First-principles data

Q: What does DFT (PBEsol) give for cubic BiAgCs2Cl6?
A: The computed smallest valence-to-conduction band separation at the same k-point is 2.67 eV.

Q: What does LAK give for H4B2O4 in P2_1/c?
A: The computed smallest valence-to-conduction band separation at the same k-point is 5.32 eV.

Task: estimate the DD-r2SCANH with spin-orbit coupling result for defect chalcopyrite In2ZnTe4 (at the r2SCAN+rVV10 geometry).
Answer: computed smallest valence-to-conduction band separation at the same k-point 1.64 eV
In the lab, it shows a smallest direct gap of 1.87 eV (reflectivity).

Task: estimate the an optimally tuned hybrid result for monoclinic NiP2 in C2/c (on the r2SCAN structure).
Answer: computed smallest valence-to-conduction band separation at the same k-point 0.81 eV
As measured, NiP2 (C2/c) has a band gap of 0.73 eV (optical absorption edge at room temperature).

Q: What does hybrid DFT (HSE06) give for Ta4Ba5O15 in P-3m1?
A: The computed smallest valence-to-conduction band separation at the same k-point is 4.66 eV.

Task: estimate the DD-RSH-CAM with spin-orbit coupling result for cubic BAs (based on the r2SCAN crystal structure).
Answer: computed smallest valence-to-conduction band separation at the same k-point 3.93 eV
Experimentally, BAs (F-43m) has a smallest direct gap of 4.12 eV (298 K, ellipsometry).

Task: estimate the HSEsol result for wurtzite GaN in P63mc.
Answer: computed smallest valence-to-conduction band separation at the same k-point 3.32 eV
Experiment gives it a band gap of 3.4 eV (wurtzite, optical).

Task: estimate the r2SCAN0 result for InSmBa2Te5 in Cmc2_1 (remark: 4f levels left out).
Answer: computed smallest valence-to-conduction band separation at the same k-point 2.28 eV